When In2Al5GaTe4S4 in Cm (+1.2% biaxial strain in the (100) plane) is calculated with r2SCAN+D3(BJ), the theoretical band gap is 0.44 eV. When PtO2F in C2221 is calculated with optB86b-vdW, the theoretical band gap is 0.00 eV. When Cu2Ni in C2/m, No. 12 (at 16 GPa) is calculated with HISS, the theoretical band gap is 0.00 eV. When MoPd4 in I4/m, No. 87 is calculated with vdW-DF2, the theoretical band gap is 0.00 eV. We ran hybrid DFT (HSE06) on magnesium ferrite (MgFe2O4) in Imma, No. 74 and found that its theoretical band gap is 2.72 eV. When Ga6NSb5 in P3m1, No. 156 is calculated with DFT-PBEsol, the theoretical band gap is 0.00 eV. When ordered Ba0.5Ca0.5AgAs in P-3m1, No. 164 is calculated with hybrid DFT (HSE06), the theoretical band gap is 0.53 eV. We ran DFT (r2SCAN) on CeRbS2 in R-3m, No. 166 (+6.75% shear strain between [11-20] and [0001]) and found that its theoretical band gap is 0.86 eV. We ran DFT-PBEsol on Eu2PtCuAl4 in Amm2 and found that its theoretical band gap is 0.00 eV. We ran DD-r2SCANH on C24H16S2 in P2_1/c, No. 14 (at 2 GPa) and found that its theoretical band gap is 2.94 eV. When CoRh5 in P4/mmm, No. 123 is calculated with MS1, the theoretical band gap is 0.00 eV. When Bi2CN2O2 in P-3m1, No. 164 (+2.4% biaxial strain in the (10-10) plane, other dimensions held) is calculated with DFT (r2SCAN), the theoretical band gap is 2.26 eV. When Ga3B5N5P3 in P3m1 is calculated with r2SCAN+D4, the theoretical band gap is 0.00 eV. We ran r2SCAN+D3(BJ) on C14H6Br2O2 in P-1, No. 2 (at 2 GPa) and found that its theoretical band gap is 1.31 eV. When Ag2MgSeSnTe3 in Ama2, No. 40 is calculated with hybrid DFT (HSE06), the theoretical band gap is 0.71 eV. When CeSb5 in C2/m, No. 12 is calculated with hybrid DFT (HSE06), the theoretical band gap is 0.00 eV. We ran DD-r2SCANH on C6H6N2O2Te in P-1, No. 2 (+2% biaxial strain in the (001) plane) and found that its theoretical band gap is 4.28 eV. We ran rVV10 on Ag3CdTi4Zr4 in I4mm, No. 107 and found that its theoretical band gap is 0.00 eV. We ran hybrid DFT (HSE06) on CeNi in Cmcm, No. 63 (+1% uniaxial strain along [010]) and found that its theoretical band gap is 0.00 eV. As measured, unstrained CeNi (Cmcm) has a band gap of 0 eV (a metal, no gap). When NbW5 in P4/mmm, No. 123 is calculated with hybrid DFT (HSE06), the theoretical band gap is 0.00 eV. We ran TASK on Fe7Ge in I4/mmm and found that its theoretical band gap is 0.00 eV. When copper indium sulfide (CuInS2) in Fdd2, No. 43 (I-42d order) is calculated with GW (G0W0 from HSE06), the theoretical band gap is 0.98 eV. In experiments on CuInS2 (phase not stated), the band gap is 1.45 eV (photocathode material). When germanium difluoride (GeF2) in P4/nmm, No. 129 is calculated with HISS, the theoretical band gap is 5.49 eV. When OsTaTi2 in P4/mmm, No. 123 is calculated with hybrid DFT (HSE06), the theoretical band gap is 0.00 eV. When tellurium hexafluoride (TeF6) in Im-3m, No. 229 (at 6 GPa) is calculated with RS-DDH, the theoretical band gap is 10.73 eV. When GeTaV in Imma, No. 74 (-1.6% uniaxial strain along [100]) is calculated with hybrid DFT (HSE06), the theoretical band gap is 0.00 eV. We ran TPSSh on HInS in Pm, No. 6 (-2% uniaxial strain along [001]) and found that its theoretical band gap is 2.62 eV. When beta-lead(II) oxide is calculated with r2SCAN+rVV10, the theoretical band gap is 2.40 eV. Measurements on it find a band gap of 2.8 eV (massicot). We ran DD-r2SCANH on LiTlTiF6 in P312 (+1.5% biaxial strain in the (0001) plane) and found that its theoretical band gap is 7.42 eV. When La3ZrIr2Rh2 in P4mm is calculated with PBEsol+DMFT, the theoretical band gap is 0.00 eV. When C2H8MgN2O4S2 in P2_1/c, No. 14 is calculated with r2SCAN+D3(BJ), the theoretical band gap is 4.71 eV. We ran BEEF-vdW on CdGa2Sc2 in P4/mbm, No. 127 (remark: doubtful: it relaxed to a cell whose proportions differ from the given one's by over 8%) and found that its theoretical band gap is 0.00 eV.